Simulation summary

With DFT-PBEsol, we obtain for Li17Mg18Ni4 (I4/mmm) a modulus of rigidity of 16 GPa and an E-modulus of 39 GPa. With DFT (r2SCAN), we obtain for NdCuGe (I41md) a modulus of rigidity of 45 GPa and an E-modulus of 116 GPa. With DFT (r2SCAN), we obtain for TlIn7Te8Se4 (P1) a modulus of rigidity of 11 GPa and an E-modulus of 29 GPa. With r²SCAN+rVV10, we obtain for alpha-tetraphosphorus heptasulfide a modulus of rigidity of 6 GPa and an E-modulus of 16 GPa. Calculations on TiTaMo (Cm) with DFT (r2SCAN) yield a modulus of rigidity of 33 GPa and an E-modulus of 93 GPa. Calculations on Zr4AlC3 (P63/mmc) with DFT (r2SCAN) yield a modulus of rigidity of 125 GPa and an E-modulus of 299 GPa. Calculations on Y2ThNi2 (C2/m) with DFT (r2SCAN) yield a modulus of rigidity of 26 GPa and an E-modulus of 70 GPa. With r²SCAN+rVV10, we obtain for γ-trisilicon tetranitride a modulus of rigidity of 275 GPa and an E-modulus of 643 GPa. In experiments on it, the shear modulus is 247.5 GPa (cubic spinel (gamma), ceramic, Brillouin scattering) and the Young's modulus is 583.8 GPa (cubic spinel (gamma), ceramic, Brillouin scattering). Calculations on cesium dititanate (Cs2Ti2O5) (C2/m) with r²SCAN+U+rVV10 yield a modulus of rigidity of 33 GPa and an E-modulus of 85 GPa. With DFT (r2SCAN), we obtain for Re3Co (Pmmn) a modulus of rigidity of 170 GPa and an E-modulus of 441 GPa. With DFT (r2SCAN), we obtain for CaGaGeN3 (Cc) a modulus of rigidity of 75 GPa and an E-modulus of 195 GPa. With DFT (r2SCAN), we obtain for Cs2BeSiH6 (P3m1) a modulus of rigidity of 5 GPa and an E-modulus of 13 GPa. With r²SCAN+U, we obtain for YBi2SbO6 (P2/c) a modulus of rigidity of 29 GPa and an E-modulus of 77 GPa. With DFT (r2SCAN), we obtain for Nb2Si (I4/mcm) a modulus of rigidity of 107 GPa and an E-modulus of 273 GPa. Calculations on TaSbO5 (Cc) with r²SCAN+rVV10 yield a modulus of rigidity of 87 GPa and an E-modulus of 219 GPa. With DFT (r2SCAN), we obtain for iron sesquioxide (Fe2O3) (Cmcm) a modulus of rigidity of 28 GPa and an E-modulus of 74 GPa. Measurements on Fe2O3 (R-3c) find a Young's modulus of 228 GPa (298 K). Measurements on Fe2O3 (hematite, R-3c) find a shear modulus of 92.8 GPa (298 K). With DFT (r2SCAN), we obtain for CsPaO3 (Pm-3m) a modulus of rigidity of 73 GPa and an E-modulus of 187 GPa. With DFT (r2SCAN), we obtain for ScVRu2 (Fm-3m) a modulus of rigidity of 96 GPa and an E-modulus of 249 GPa. Calculations on MgFe6Sn6 (Immm) with DFT (r2SCAN) yield a modulus of rigidity of 60 GPa and an E-modulus of 149 GPa. Calculations on Y6Mg23 (Fm-3m) with DFT (r2SCAN) yield a modulus of rigidity of 23 GPa and an E-modulus of 59 GPa. With DFT (r2SCAN), we obtain for KCu4TeS2 (P4/mmm) a modulus of rigidity of 23 GPa and an E-modulus of 60 GPa. Calculations on Co5Al3 (I4/mmm) with DFT (r2SCAN) yield a modulus of rigidity of 115 GPa and an E-modulus of 288 GPa. With DFT (r2SCAN), we obtain for Hg2CdZnS4 (I-42m) a modulus of rigidity of 19 GPa and an E-modulus of 52 GPa. Calculations on Mn2C (Pnnm) with DFT (r2SCAN) yield a modulus of rigidity of 81 GPa and an E-modulus of 205 GPa.